Task: estimate the MACE-MPA-0 (machine-learned potential) result for A15 triniobium aluminide (Pm$\bar{3}$n, no. 223).
Answer: volume 17.6 Å³/atom

Q: What does PBE+D3(BJ) give for Sn$_3$Hf$_3$S$_6$Te$_4$Se$_2$ (P3, no. 143)?
A: The formation energy is -0.81 eV/atom.

Q: What does PBE give for Hf$_2$ZrN$_2$ (R$\bar{3}$m, no. 166)?
A: The lattice constant a is 3.240 Å and the lattice constant c is 23.40 Å.

Task: estimate the PBEsol result for a neutral vanadium-on-lithium antisite defect in Li$_2$VAlO$_4$ (Pmmn, no. 59) (32-site supercell, all Δμ = 0 relative to the elemental phases).
Answer: formation energy 2.76 eV

Q: What does r2SCAN give for AlNbN$_2$ (R$\bar{3}$m, no. 166)?
A: The lattice constant a is 2.897 Å, the lattice constant c is 15.65 Å, the density is 6.476 g/cm³, the mean distance to the nearest neighbour is 2.070 Å and the shortest distance between two atoms is 2.014 Å.

Q: What does PBEsol give for the (010) surface of GeSi2N4 (P21/m) (4.5 Å film)?
A: The ionization energy is 5.95 eV.

Task: estimate the HSE06@PBE result for a (001)-oriented rutile-type silicon dioxide surface (thickness t = 8.1 Å).
Answer: calculated band gap 4.44 eV
As measured, bulk SiO2 (P42/mnm) has an optical gap of 8.75 eV (single crystal, 290 K, optical absorption threshold).

Q: What does EAM (force field) give for a (0001)-oriented TaW$_3$ surface (R$\bar{3}$m, no. 166) (thickness t = 4.6 Å)?
A: The surface energy is 3.14 J/m2.